{"formula": "ordered NaSe0.5S0.5", "sg": "#186", "case": "(10-10) biaxial strain, ε = +1.6%", "xc": "HSE06 hybrid DFT", "lattice parameter c [Å]": 10.69, "mass density [g cm⁻³]": 2.676, "average nearest-neighbor distance [Å]": 2.604, "minimum first-shell distance around S [Å]": 2.287, "distance from sulfur to the furthest atom in its first coordination sphere [Å]": 2.287, "(10-10) out-of-plane strain [%]": -1.075}
{"formula": "CaNi3Si2", "sg": "#191", "case": "(10-10) biaxial strain, ε = -2%", "xc": "r2SCAN meta-GGA", "lattice parameter c [Å]": 3.500, "mass density [g cm⁻³]": 5.577, "average nearest-neighbor distance [Å]": 2.407, "minimum first-shell distance around Ni [Å]": 2.288, "distance from nickel to the furthest atom in its first coordination sphere [Å]": 2.612, "(10-10) out-of-plane strain [%]": 1.838}
{"formula": "C2H9N11O8", "sg": "#15", "case": "under 1.5 GPa pressure", "xc": "r2SCAN+D3(BJ)", "remark": "doubtful: two programs disagree under rVV10", "lattice parameter c [Å]": 12.22, "observed": "C2H9N11O8 (C2/c): a = 11.892, b = 8.131, c = 13.038 Å (295 K, X-ray diffraction, on the paper's own axes)"}
{"formula": "LaLuV2O8", "sg": "I-4m2", "case": "-1.6% biaxial strain in the (100) plane", "xc": "r2SCAN meta-GGA", "lattice parameter c [Å]": 6.287, "mass density [g cm⁻³]": 5.502, "average nearest-neighbor distance [Å]": 1.809, "minimum first-shell distance around La [Å]": 2.349, "distance from lanthanum to the furthest atom in its first coordination sphere [Å]": 2.524, "(100) out-of-plane strain [%]": 0.904}
{"formula": "KTlInTiCl6", "sg": "R3", "case": "+1% biaxial strain in the (11-20) plane", "xc": "HSE06 hybrid DFT", "lattice parameter c [Å]": 17.66, "mass density [g cm⁻³]": 3.284, "average nearest-neighbor distance [Å]": 2.664, "minimum first-shell distance around K [Å]": 3.200, "distance from potassium to the furthest atom in its first coordination sphere [Å]": 3.305, "(11-20) out-of-plane strain [%]": -1.001}
{"formula": "PbMoF6", "sg": "#87", "xc": "r2SCAN meta-GGA", "lattice parameter c [Å]": 8.803, "mass density [g cm⁻³]": 4.216, "average nearest-neighbor distance [Å]": 2.013}
{"formula": "MnTe", "sg": "#194", "case": "(0001) biaxial strain, ε = -2%", "xc": "GGA-PBEsol", "remark": "doubtful", "lattice parameter c [Å]": 6.342, "(0001) out-of-plane strain [%]": 1.664, "observed": "unstrained MnTe (NiAs type, P63/mmc): a = 4.12, c = 6.69 Å"}
{"formula": "Hf2Ni2Au", "sg": "P4/mbm", "case": "-3% biaxial strain in the (100) plane", "xc": "r2SCAN meta-GGA", "lattice parameter c [Å]": 3.169, "mass density [g cm⁻³]": 14.55, "average nearest-neighbor distance [Å]": 2.536, "minimum first-shell distance around Au [Å]": 2.676, "distance from gold to the furthest atom in its first coordination sphere [Å]": 3.169, "(100) out-of-plane strain [%]": 2.836}
{"formula": "BaNiPdP4", "sg": "#119", "case": "uniaxial strain ε = -0.5% along [100]", "xc": "r2SCAN meta-GGA", "lattice parameter c [Å]": 5.878, "mass density [g cm⁻³]": 5.405, "average nearest-neighbor distance [Å]": 2.392, "minimum first-shell distance around Ba [Å]": 3.262, "distance from barium to the furthest atom in its first coordination sphere [Å]": 3.785, "mean transverse strain ε_trans [%]": 0.274}
{"formula": "Ba2AuCuBi2", "sg": "#187", "case": "under 6 GPa pressure", "xc": "r2SCAN meta-GGA", "remark": "doubtful", "lattice parameter c [Å]": 8.830}
{"formula": "BeCdPb2As4", "sg": "I-4", "case": "-3.6% uniaxial strain along [110]", "xc": "r2SCAN meta-GGA", "lattice parameter c [Å]": 12.29, "mass density [g cm⁻³]": 6.654, "average nearest-neighbor distance [Å]": 2.420, "minimum first-shell distance around Cd [Å]": 2.621, "distance from cadmium to the furthest atom in its first coordination sphere [Å]": 2.625, "mean transverse strain ε_trans [%]": 0.957}
{"formula": "ordered Ge0.875Si0.125", "sg": "#115", "case": "uniaxial strain ε = -1% along [100]", "xc": "r2SCAN meta-GGA", "lattice parameter c [Å]": 11.28, "mass density [g cm⁻³]": 5.002, "average nearest-neighbor distance [Å]": 2.429, "minimum first-shell distance around Si [Å]": 2.405, "distance from silicon to the furthest atom in its first coordination sphere [Å]": 2.414, "mean transverse strain ε_trans [%]": 0.194}
{"formula": "Ta3Pd2", "sg": "#139", "case": "(100) biaxial strain, ε = +3%", "xc": "r2SCAN meta-GGA", "lattice parameter c [Å]": 15.95, "mass density [g cm⁻³]": 14.84, "average nearest-neighbor distance [Å]": 2.748, "minimum first-shell distance around Pd [Å]": 2.715, "distance from palladium to the furthest atom in its first coordination sphere [Å]": 3.387, "(100) out-of-plane strain [%]": -4.831}
{"formula": "HgSnSe", "sg": "#156", "xc": "GGA-PBEsol", "lattice parameter c [Å]": 5.322, "mass density [g cm⁻³]": 8.371, "average nearest-neighbor distance [Å]": 2.910}
{"formula": "ordered MgSn0.5Si0.5As2", "sg": "#82", "case": "(100) biaxial strain, ε = +1%", "xc": "HSE06 hybrid DFT", "lattice parameter c [Å]": 11.45, "mass density [g cm⁻³]": 4.011, "average nearest-neighbor distance [Å]": 2.461, "minimum first-shell distance around Mg [Å]": 2.608, "distance from magnesium to the furthest atom in its first coordination sphere [Å]": 2.645, "(100) out-of-plane strain [%]": -1.051}
{"formula": "Sc4BSb2", "sg": "#139", "case": "(100) biaxial strain, ε = -3%", "xc": "r2SCAN meta-GGA", "lattice parameter c [Å]": 14.39, "mass density [g cm⁻³]": 4.923, "average nearest-neighbor distance [Å]": 2.432, "minimum first-shell distance around B [Å]": 2.211, "distance from boron to the furthest atom in its first coordination sphere [Å]": 2.301, "(100) out-of-plane strain [%]": 0.966}
{"formula": "ordered Hf0.2Zr0.8Zn", "sg": "#123", "case": "uniaxial strain ε = +1.6% along [100]", "xc": "r2SCAN meta-GGA", "lattice parameter c [Å]": 16.48, "mass density [g cm⁻³]": 7.912, "average nearest-neighbor distance [Å]": 2.867, "minimum first-shell distance around Zn [Å]": 2.840, "distance from zinc to the furthest atom in its first coordination sphere [Å]": 3.367, "mean transverse strain ε_trans [%]": -0.635}
{"formula": "CaReF6", "sg": "#148", "case": "uniaxial strain ε = -1.6% along [0001]", "xc": "GGA-PBEsol", "lattice parameter c [Å]": 14.36, "average nearest-neighbor distance [Å]": 1.988, "minimum first-shell distance around F [Å]": 1.952, "distance from fluorine to the furthest atom in its first coordination sphere [Å]": 1.952}
{"formula": "Pu3Sn", "sg": "#99", "case": "(100) biaxial strain, ε = +1.5%", "xc": "GGA-PBEsol", "lattice parameter c [Å]": 4.641, "mass density [g cm⁻³]": 14.81, "average nearest-neighbor distance [Å]": 3.180, "minimum first-shell distance around Pu [Å]": 3.157, "distance from plutonium to the furthest atom in its first coordination sphere [Å]": 3.322, "(100) out-of-plane strain [%]": -1.470}
{"formula": "ScNi2Si3", "sg": "#139", "case": "uniaxial strain ε = +1% along [100]", "xc": "r2SCAN meta-GGA", "lattice parameter c [Å]": 23.42, "mass density [g cm⁻³]": 4.831, "average nearest-neighbor distance [Å]": 2.345, "minimum first-shell distance around Sc [Å]": 2.881, "distance from scandium to the furthest atom in its first coordination sphere [Å]": 3.031, "mean transverse strain ε_trans [%]": -0.211}
{"formula": "SrAg2S2", "sg": "#141", "case": "uniaxial strain ε = -0.75% along [100]", "xc": "HSE06 hybrid DFT", "lattice parameter c [Å]": 12.83, "mass density [g cm⁻³]": 5.047, "average nearest-neighbor distance [Å]": 2.505, "minimum first-shell distance around S [Å]": 2.384, "distance from sulfur to the furthest atom in its first coordination sphere [Å]": 2.387, "mean transverse strain ε_trans [%]": 0.140}
{"formula": "TiCoSi", "sg": "P-62m", "case": "-3% biaxial strain in the (10-10) plane", "xc": "r2SCAN meta-GGA", "lattice parameter c [Å]": 3.593, "mass density [g cm⁻³]": 6.083, "average nearest-neighbor distance [Å]": 2.357, "minimum first-shell distance around Ti [Å]": 2.506, "distance from titanium to the furthest atom in its first coordination sphere [Å]": 3.145, "(10-10) out-of-plane strain [%]": 2.540}
{"formula": "Zr4ZnC2Bi", "sg": "#187", "case": "(10-10) biaxial strain, ε = +2%", "xc": "r2SCAN meta-GGA", "lattice parameter c [Å]": 14.67, "mass density [g cm⁻³]": 7.492, "average nearest-neighbor distance [Å]": 2.500, "minimum first-shell distance around Bi [Å]": 3.191, "distance from bismuth to the furthest atom in its first coordination sphere [Å]": 3.461, "(10-10) out-of-plane strain [%]": -1.449}
{"formula": "ordered In0.4Ga0.6As0.8Sb0.2", "sg": "#119", "case": "uniaxial strain ε = +2% along [100]", "xc": "r2SCAN meta-GGA", "lattice parameter c [Å]": 29.52, "mass density [g cm⁻³]": 5.404, "average nearest-neighbor distance [Å]": 2.552, "minimum first-shell distance around Ga [Å]": 2.493, "distance from gallium to the furthest atom in its first coordination sphere [Å]": 2.519, "mean transverse strain ε_trans [%]": -0.469}